Computed values

According to DFT (PBEsol), Sr3CuTiO6 (C2/c) has a mean bond length between the Ti site and its 6 nearest neighbours of 1.975 Å. According to LAK, MgRuCuZn (Pmmm) (+3.6% (001) biaxial strain, out-of-plane dimension fixed) has a DOS near EF (about ±0.2 eV) of 0.449 states/eV per atom and a Fermi-surface average of vF of 4.268 10⁵ m/s. At the DFT-LDA level, HfWSe4 (P2/m) shows a DOS near EF (about ±0.2 eV) of 0.537 states/eV per atom. According to optB88-vdW, SrTlO3 (Pm-3m) has a DOS near EF (about ±0.2 eV) of 0.568 states/eV per atom. At the PET-MAD-S 1.6 (machine-learned potential) level, MgIr2Pb2 (Pmmn) shows a GH of 44.14 GPa, a Young's modulus (Voigt–Reuss–Hill average) of 116.3 GPa, a νH of 0.318, an isotropic aggregate VP of 3.509 km/s, a speed of sound (shear waves, polycrystal) of 1.813 km/s and a Debye temperature derived from elastic moduli of 221.3 K. At the r2SCAN meta-GGA level, Sc2AlB2N5 (R3m) (pressure: 1.5 GPa) shows an average volume per atom of 11 Å^3/atom. At the PET-MAD-S 1.6 (machine-learned potential) level, Cs2KPb2Cl8 (P-1) shows an average volume per atom of 47 Å^3/atom. According to r2SCAN meta-GGA, Au3Mg (I4/mmm) (uniaxial strain ε = -1% along [001]) has a mean transverse normal strain of 0.452 %. At the DFT (PBEsol) level, VCu8 (I4/mmm) (uniaxial strain ε = +4.5% along [001]) (remark: not the ground state) shows a magnetization M of 0.3 μB per atom. According to MACE-MPA-0 (machine-learned potential), anti-Ruddlesden–Popper Ca4As2O has a B0 of 57 GPa. According to HSE06 hybrid DFT, UIr3B2 (P6/mmm) (uniaxial strain ε = +1.5% along [0001]) has an average volume per atom of 14 Å^3/atom. In the lab, unstrained UIr3B2 (P6/mmm) shows a volume of 13.24 Å³/atom (diffraction). According to AM05, Ca4TeSF4 (Cmmm) has an onset energy of strong light absorption (abs. coeff. 10/μm) of 3.093 eV, a 589 nm reflectivity of 16.92 %, a n(589 nm) of 2.397, an extinction coefficient at 589 nm of 0.000, a n(193 nm) of 1.500 and an extinction coefficient at 193 nm of 1.560. According to DFT (PBEsol), AlB2P2Sb (P3m1) has an elastic stiffness c33 of 258.5 GPa, an elastic stiffness c44 of 64.27 GPa, a νH of 0.218, a Vickers hardness predicted by an empirical model of 11.21 GPa, an isotropic aggregate VP of 7.290 km/s and a speed of sound (shear waves, polycrystal) of 4.376 km/s. According to r2SCAN+D3(BJ), ordered WSe0.5Te1.5 (Pm) has a shortest W–neighbor distance in the first coordination shell of 2.516 Å and a longest W bond length in the first coordination shell of 2.843 Å. According to DFT (PBEsol), La4Al3Cd (C2/m) has a B0 of 56 GPa. According to r2SCAN meta-GGA, Ag4SnSiS6 (Cm) has an average volume per atom of 23 Å^3/atom.